A (10-11)-oriented surface of Fe6Mn2Ta in R-3, no. 148 was studied in r2SCAN meta-GGA, where its specific surface energy equals 2.23 J/m^2. scacchite (MnCl2) was studied in r²SCAN+U+rVV10, where its D_calc equals 3.05 g/cm3 and its energy relative to competing phases equals -522 meV atom⁻¹. Experimentally, it has a density of 2.98 g/cm³ (scacchite, specific gravity). Within r2SCAN meta-GGA, PON in C2, no. 5 is found to have an E_f of -1.11 eV atom⁻¹. In experiments on PON (alloy, I-42d), the formation enthalpy is -371.7 kJ/mol (298 K, high-temperature solution calorimetry in sodium molybdate melt). VFeMnO5 in Pnma, no. 62 was studied in r²SCAN+U, where its magnetic moment equals 0.00 μB/atom. NiBa3Te4 in P21/c, no. 14 was studied in r2SCAN meta-GGA, where its D_calc equals 5.31 g/cm3, its energy relative to competing phases equals 26 meV atom⁻¹ and its cohesive energy (E_coh) equals 4.09 eV atom⁻¹. Within r²SCAN+rVV10, SnTl2S2 in P-3m1, no. 164 is found to have a D_calc of 7.14 g/cm3, a cohesive energy (E_coh) of 3.29 eV atom⁻¹ and a density of states at the Fermi energy of 0.045 per eV per atom. Cu3MoO6 in P-1 was studied in r2SCAN meta-GGA, where its E_f equals -1.23 eV atom⁻¹. Within r²SCAN+rVV10, Pb3SrSe4 in Pm-3m, no. 221 is found to have a D_calc of 7.27 g/cm3, an energy relative to competing phases of -2 meV atom⁻¹ and a cohesive energy (E_coh) of 3.86 eV atom⁻¹. Within r2SCAN meta-GGA, BaGeO3 in P63/mmc, no. 194 is found to have a magnetic moment of 0.00 μB/atom. Within r²SCAN+rVV10, the (0001) surface of HgReCl6 in R3 is found to have a specific surface energy of 0.11 J/m^2. Within HSE06 hybrid DFT, PbBr2 in Fm-3m, no. 225 is found to have a calculated electronic band gap of 3.64 eV. When PbBr2 (Pnma) is measured, the optical gap is 3.93 eV (8 K, two-photon excitation spectroscopy). Mo3PN4 in P63/mcm, no. 193 was studied in r²SCAN+rVV10, where its D_calc equals 7.22 g/cm3, its energy relative to competing phases equals 289 meV atom⁻¹, its cohesive energy (E_coh) equals 5.44 eV atom⁻¹ and its density of states at the Fermi energy equals 0.53 per eV per atom.